Simulation summary

Formula & Symmetry & System & measured & Functional & Remark & Result \\
\hline
WMoS$_3$Se & P3m1, No. 156 & - & - & rev-vdW-DF2 & doubtful: it includes the strain energy of another functional's geometry & enthalpy of formation -0.9 eV per atom \\
YGaN$_2$ & P4/mmm, No. 123 & - & - & AM05 & - & average volume per atom 12 Å³ per atom \\
CoAg & P63/mmc & - & - & PET-OMat-S (machine-learned potential) & without LO-TO splitting & highest phonon wavenumber at q = 0 (without LO–TO splitting) 215 cm⁻¹ \\
Nb2Mo2S5Se3 & - & sheet & - & GGA-PBE & - & enthalpy of formation -0.9 eV per atom \\
GaAl$_2$As$_3$ & P3m1, No. 156 & uniaxial strain ε = -0.8% along [1$\bar{1}$00] & - & LDA & - & average volume per atom 22 Å³ per atom \\
zinc-blende aluminum monophosphide & - & - & bulk modulus 95 GPa & r²SCAN+D3(BJ) & - & compression modulus 93 GPa \\
Cs2YAsSe & P-6m2 & +2.4% uniaxial strain along [11-20] & - & PET-OMat-S (machine-learned potential) & doubtful: it relaxed to a cell whose proportions differ from the given one's by over 8% & average volume per atom 49 Å³ per atom \\
zinc gallium sulfide (ZnGa$_2$S$_4$) & R$\bar{3}$m, No. 166 & - & - & PET-OMAD-S+D3(BJ) (machine-learned potential) & - & energy per atom referenced to the I$\bar{4}$ structure 75.89 meV/atom \\
LiCuBr$_2$ & - & 2D slab, in-plane uniaxial ε = -0.5%, ⊥ shortest lattice translation & - & PW91 & - & calculated band gap E$_g$ 2.3 eV \\
GaOCl & - & sheet & - & r²SCAN & - & conduction band minimum below the vacuum level 6.7 eV \\
HfZr$_3$O$_8$ & Immm, No. 71 & lattice fixed to that of HfTi$_3$O$_8$ & - & GGA-PBEsol & - & calculated band gap E$_g$ 3.7 eV \\
Na$_2$BaMgP$_2$O$_8$ & P$\bar{3}$, No. 147 & (0001) in-plane biaxial strain of -2.25% & - & GGA-PBE & - & static dielectric constant ε$_0$ 10 \\
CsGeI$_2$Br & Pmmm, No. 47 & - & - & PET-OMat-S (machine-learned potential) & - & average volume per atom 41 Å³ per atom \\
K$_2$V$_5$O$_{13}$ & I4mm, No. 107 & - & - & PBE+U & - & enthalpy of formation -2.4 eV per atom \\
3C-carborundum & F$\bar{4}$3m, No. 216 & - & smallest direct gap 6.0 eV (3C, 298 K) & rev-vdW-DF2 & - & calculated minimum direct band gap 4.569 eV \\
Fe$_2$Co$_3$Ni$_2$ & I4mm, No. 107 & uniaxial ε_[110] = +3.6%, ε$_⊥$ = 0 & - & GGA-PBE & - & ⟨d$_{NN}$⟩ 2.487 angstrom; minimum first-shell distance around Co 2.450 angstrom; largest Co–ligand distance in the first coordination shell 2.615 angstrom \\
HfZrS$_2$Se$_2$ & P3m1, No. 156 & (0001) in-plane biaxial strain of -1.2% & - & PBE+D3(BJ) & - & average volume per atom 23 Å³ per atom \\
platinum diantimonide (PtSb$_2$) & P31m, No. 157 & lattice fixed to that of PtBi$_2$ & unstrained PtSb2 (pyrite, Pa-3): band gap 0.11 eV & WC & - & calculated band gap E$_g$ 0.0 eV \\
ε-Fe$_3$Ge & - & - & ordered moment 2 μB (hexagonal kagome, Mn3Sn type, for Fe) & GGA-PBEsol & - & density of states within about 0.2 eV of the Fermi energy 0.703 states/eV per atom; spin polarization near E$_F$ -27.01 %; largest local magnetic moment (spin contribution) 2.079 μ_B \\
Si5Ge3 & P-43m & -1.5% uniaxial strain along [110] & - & r²SCAN & - & elastic strain energy 2.447 meV/atom; σ (uniaxial, tension positive) -2.494 GPa \\
CaPbTi$_2$O$_6$ & P4/mmm, No. 123 & pressure: 4 GPa & - & GGA-PBEsol & - & volume change -1.989 % \\
zinc-blende boron monophosphide & F$\bar{4}$3m, No. 216 & uniaxial strain ε = -1% along [111] & unstrained BP (zinc blende, F-43m): highest zone-centre phonon 794 cm⁻¹ (300 K, Raman scattering) & GGA-PBEsol & without LO-TO splitting & highest phonon wavenumber at q = 0 (without LO–TO splitting) 826 cm⁻¹ \\
Nb$_2$Cr$_2$CN & P4mm, No. 99 & uniaxial strain ε = -3% along [100] & - & GGA-PBEsol & - & density of states within about 0.2 eV of the Fermi energy 0.391 states/eV per atom; elastic strain energy 15.14 meV/atom; σ (uniaxial, tension positive) -14.79 GPa \\
In$_2$Al$_5$PAs$_6$ & Cm, No. 8 & +1.8% shear deformation between [100] and [010] & - & r²SCAN & - & ⟨d$_{NN}$⟩ 2.458 angstrom; minimum first-shell distance around In 2.597 angstrom; largest In–ligand distance in the first coordination shell 2.633 angstrom \\